Li4Sn2Se3STe2 [P1] by DFT-HSE06 -> calculated Eg^dir 2.699 eV, orientationally averaged effective hole mass (harmonic average) 0.593 mₑ
Mg4SSe2Te [R3m] by DFT-HSE06 -> calculated Eg^dir 2.332 eV, orientationally averaged effective hole mass (harmonic average) 0.486 mₑ
HP1-SiS2, +1.6% uniaxial strain along [010] by N12-SX -> calculated Eg^dir 4.615 eV
MgZn3O4 [P-43m], -4.5% uniaxial strain along [001], other dimensions held by r2SCAN+D3(BJ) -> calculated Eg^dir 1.862 eV [measured: MgZn3O4 (alloy, P63mc): band gap = 3.83 eV (film, optical absorption)]
CsTlZrF6 [P312] by DFT-r2SCAN -> calculated Eg^dir 5.700 eV
BaBiSe3 [C2/m] by DFT-HSE06 -> calculated Eg^dir 1.534 eV
CsBeAs [P-6m2] by r2SCAN+rVV10 -> calculated Eg^dir 1.336 eV
alpha-GaN, +1.2% uniaxial strain along [11-20] by DFT-HSE06 -> calculated Eg^dir 3.175 eV, total energy per atom referenced to zero strain 1.608 meV/atom, uniaxial stress (tension positive) 3.654 GPa [measured: unstrained GaN (P63mc): band gap = 3.4 eV (bulk)]